Calculated properties

Within WC, HfZrO4 (Pm) is found to have a volume of 11 Å³/atom.
Cu2AlGaSSe3 (P1) was studied in PET-MAD-S 1.6 (machine-learned potential), where its volume equals 21 Å³/atom.
Within MACE-MPA-0+D3(BJ) (machine-learned potential), Sr$_{3}$Bi$_{2}$Se$_{6}$ (R-3m, no. 166) (ε_[1-100] = +2.4%, uniaxial) is found to have a volume of 30 Å³/atom.
ZrPdSi (Pnma) (at 2 GPa) was studied in HISS, where its volume equals 16 Å³/atom.
TaMoSi$_{2}$C$_{4}$ (P3m1, no. 156) (at p = 2 GPa) was studied in SevenNet-0 (machine-learned potential), where its volume equals 12 Å³/atom.
Within PBEsol, Tl$_{2}$NiSnTe$_{4}$ (I-42m, no. 121) (remark: doubtful: it relaxed to a cell whose proportions differ from the given one's by over 8%) is found to have a volume of 28 Å³/atom.
TiAg$_{6}$Al$_{6}$ (Immm, no. 71) was studied in PET-OMat-S (machine-learned potential), where its volume equals 18 Å³/atom.
Within PET-OMat-S (machine-learned potential), Cr3Si-type Nb$_{3}$Si (biaxially strained by +2.4% in the (111) plane) is found to have a volume of 17 Å³/atom. When unstrained Nb3Si (Pm-3m) is measured, the volume is 18.79 Å³/atom (diffraction).
SrCd$_{3}$Au$_{4}$ (P3m1, no. 156) was studied in r²SCAN, where its volume equals 23 Å³/atom.
Ni5Co2Cu4 (Cm) was studied in MACE-MPA-0 (machine-learned potential), where its volume equals 11 Å³/atom.
SnS2O8 (C2/m) (at 3 GPa) was studied in r2SCAN+rVV10, where its volume equals 12 Å³/atom.
Li$_{2}$HgSiSSe$_{3}$ (Cm, no. 8) (Cm ordering, 67% unlike pairs) was studied in HSE06, where its volume equals 23 Å³/atom.
Within SevenNet-l3i5+D3(BJ) (machine-learned potential), Ba$_{3}$Mg$_{2}$Cu$_{2}$Bi$_{4}$ (P-3m1, no. 164) (biaxially strained by +1% in the (0001) plane) is found to have a volume of 32 Å³/atom.
Within MACE-MPA-0+D3(BJ) (machine-learned potential), MgZnAl4O8 (Amm2) is found to have a volume of 9 Å³/atom.
Sn$_{3}$Se$_{2}$Te (P-3m1, no. 164) was studied in r2SCAN+rVV10, where its volume equals 28 Å³/atom.
BaAuBi (P6$_{3}$/mmc, no. 194) was studied in r²SCAN, where its volume equals 33 Å³/atom. As measured, BaAuBi (P63/mmc) has a volume of 31.84 Å³/atom (diffraction).
Ba$_{2}$GeSe$_{4}$ (P2$_{1}$/m, no. 11) was studied in PET-OMAD-S (machine-learned potential), where its volume equals 30 Å³/atom. When it is measured, the volume is 30.72 Å³/atom (diffraction).
Within r2SCAN+rVV10, TaPt$_{3}$Se$_{8}$ (C2/m, no. 12) (at p = 2 GPa) is found to have a volume of 21 Å³/atom.
Na6CdSn2 (C2/m) was studied in PBEsol, where its volume equals 28 Å³/atom.
Within r2SCAN+D3(BJ), Li$_{2}$HgSiS$_{2}$Se$_{2}$ (Fmm2, no. 42) is found to have a volume of 22 Å³/atom.
Within HSE06, Eu$_{2}$In$_{6}$Cd (P-3m1, no. 164) is found to have a volume of 28 Å³/atom.
PbBi2ZrO6 (R3) was studied in r²SCAN, where its volume equals 16 Å³/atom.
Mo4GeC2P (P-6m2) was studied in PBEsol, where its volume equals 13 Å³/atom.
Within r²SCAN, LiMoPO (Pmma, no. 51) (biaxially strained by -1.2% in the (100) plane) is found to have a volume of 14 Å³/atom.
Within MACE-MPA-0 (machine-learned potential), Ti$_{3}$Ru$_{2}$Ga$_{3}$ (P-62m, no. 189) is found to have a volume of 15 Å³/atom.
ZnTiF$_{6}$ (Fm-3m, no. 225) was studied in PET-MAD-S 1.6 (machine-learned potential), where its volume equals 15 Å³/atom.
CoNiZnO$_{4}$ (Imma, no. 74) was studied in PBEsol, where its volume equals 10 Å³/atom.
Na$_{2}$TaNbO$_{6}$ (R3, no. 146) was studied in PBEsol, where its volume equals 12 Å³/atom.
palmierite-type Sr$_{3}$V$_{2}$O$_{8}$ (biaxially strained by -1% in the (10-10) plane) was studied in r²SCAN, where its volume equals 14 Å³/atom. In experiments on unstrained Sr3V2O8 (R-3m), the volume is 14.10 Å³/atom (diffraction).
C6H6In2F2O4 (P-1) was studied in HSE06+D3, where its volume equals 11 Å³/atom.
Within vdW-DF3-opt2, In$_{2}$NP (R3m, no. 160) (at p = 8 GPa) is found to have a volume of 19 Å³/atom.
SrCaN$_{4}$ (C2, no. 5) was studied in vdW-DF3-opt1, where its volume equals 14 Å³/atom.